{"compound": "Zr2Ti2Zn", "space_group": "Cmmm", "system": "on the lattice of Zr2Ti2Ag", "method": "DFT-LDA", "electronic density of states near the Fermi level (within about 0.2 eV) [states/eV per atom]": 1.319}
{"compound": "Bi2S2ICl", "space_group": "P3m1, No. 156", "method": "PET-MAD-S 1.6+D3(BJ) (machine-learned potential)", "incompressibility [GPa]": 24}
{"compound": "wurtzite ZnSe", "space_group": "P63mc", "system": "-2.25% uniaxial strain along [1-100]", "method": "hybrid DFT (HSE06)", "average Poisson strain [%]": 0.655}
{"compound": "Nb2Co3Ge", "space_group": "P6_3/mmc, No. 194", "method": "hybrid DFT (HSE06)", "calculated band-gap energy [eV]": 0.0}
{"compound": "CH3Cl3Sn", "space_group": "Pnma, No. 62", "method": "DSH", "calculated Eg^dir [eV]": 7.172}
{"compound": "AuAg2SnBi", "space_group": "P3m1, No. 156", "system": "constrained to the AuIn2SnBi lattice", "method": "SCAN+rVV10", "optical reflectance for 589 nm light [%]": 75.61, "n at 589 nm": 1.563, "extinction coefficient k at 589 nm": 4.366, "n at 193 nm": 0.732, "extinction coefficient k at 193 nm": 1.440}
{"compound": "RbCN", "space_group": "R3m, No. 160", "method": "hybrid DFT (HSE06)", "volume [Å³/atom]": 23}
{"compound": "Cr4Al11", "space_group": "P-1", "system": "at 12 GPa", "method": "DFT (r2SCAN)", "remark": "doubtful: the cells may differ in a second way, such as a distortion that only some of them made, so their differences needn't come from the stated change", "lattice parameter a [Å]": 4.818, "unit-cell parameter b [Å]": 4.974, "lattice parameter c [Å]": 8.676, "density [g/cc]": 4.244, "mean NN distance [Å]": 2.441, "min. Cr–1NN distance [Å]": 2.380}
{"compound": "MnS2", "space_group": "Fd-3m, No. 227", "method": "MS-PBEl", "E_f [eV/atom]": -0.6, "observed": "MnS2 (hauerite, Pa-3): formation enthalpy = -223.8 kJ/mol (298 K)"}
{"compound": "SrPbZrVO6", "space_group": "F-43m, No. 216", "method": "DFT (r2SCAN)", "density [g/cc]": 6.896, "mean NN distance [Å]": 2.121, "lattice parameter a [Å]": 8.007, "⟨d⟩ from the Pb site to its 12 NNs [Å]": 2.832}
{"compound": "TiN", "space_group": "P-6m2, No. 187", "system": "constrained to the MoN lattice", "method": "WC", "electronic density of states near the Fermi level (within about 0.2 eV) [states/eV per atom]": 0.604, "average Fermi velocity [10⁵ m/s]": 2.774, "spin polarisation in the vicinity of the Fermi level [%]": 36.63, "max. atomic spin moment ms [μB]": 0.443}
{"compound": "NaO3I", "space_group": "R3m", "method": "DFT (PBEsol)", "volume [Å³/atom]": 17, "observed": "NaO3I (Pna21): volume = 14.94 Å³/atom (diffraction)"}
{"compound": "Ba2SrIn3Ge3H3", "space_group": "R3, No. 146", "method": "MACE-MPA-0 (machine-learned potential)", "elastic modulus C44 [GPa]": 30.06, "Voigt-Reuss-Hill Poisson ratio ν_VRH": 0.234, "longitudinal wave velocity of the polycrystalline aggregate [km s⁻¹]": 3.519, "vt (polycrystal) [km s⁻¹]": 2.072, "Debye temperature from elastic wave velocities [K]": 239.9}
{"compound": "Rb2TiBrCl5", "space_group": "I4mm, No. 107", "system": "uniaxial [110] strain of +1.5%", "method": "hybrid DFT (HSE06)", "calculated band-gap energy [eV]": 3.1}
{"compound": "γ′-Ni3Al", "space_group": "Pm-3m, No. 221", "method": "PBEsol+DMFT", "largest local d moment surviving at long times in the paramagnet [μB]": 0.147, "largest equal-time local magnetic moment of any d shell [μB]": 0.998, "mass enhancement m*/m": 1.646}
{"compound": "HfZr2Pt4Ge4", "space_group": "Immm, No. 71", "system": "pressurized to 4 GPa", "method": "DFT (PBEsol)", "remark": "doubtful: the average over energy may be far from the value at the Fermi level itself, and can even change the other way", "electronic density of states near the Fermi level (within about 0.4 eV) [states/eV per atom]": 0.345}
{"compound": "SrSn3Ti4O12", "space_group": "Amm2, No. 38", "system": "uniaxial [010] strain of -1.5%", "method": "DFT (PBEsol)", "calculated Eg^dir [eV]": 1.210}
{"compound": "C6H11NO5", "space_group": "P1, No. 1", "system": "uniaxial [010] strain of +1.5%", "method": "HSE06+D3(BJ)", "calculated band-gap energy [eV]": 6.6}
{"compound": "Bi2SbTe3", "space_group": "P-3m1", "system": "-4.5% uniaxial strain along [0001], other dimensions held", "method": "rev-vdW-DF2", "uniaxial stress (+ tensile, − compressive) [GPa]": -2.524}
{"compound": "Y3InS6", "space_group": "Cmc2_1, No. 36", "system": "uniaxial [100] strain of -0.75%", "method": "LAK", "remark": "doubtful", "hole conductivity effective mass (directional harmonic mean) [m_e]": 0.700}
{"compound": "Sr6AgIn", "space_group": "I4/mmm, No. 139", "method": "DFT (r2SCAN)", "volume [Å³/atom]": 44}
{"compound": "C6H8N8O8", "space_group": "C2/m, No. 12", "system": "pressurized to 3 GPa", "method": "HSE06+D3", "calculated band-gap energy [eV]": 1.6}
{"compound": "La2MnRu3As4", "space_group": "P-4m2, No. 115", "method": "DFT (PBEsol)", "E_f [eV/atom]": -0.7}
{"compound": "MgBeSnPbAs4", "space_group": "P1", "method": "DFT (r2SCAN)", "remark": "doubtful: the gap is so narrow that the bands may be inverted", "hole conductivity effective mass (directional harmonic mean) [m_e]": 0.108}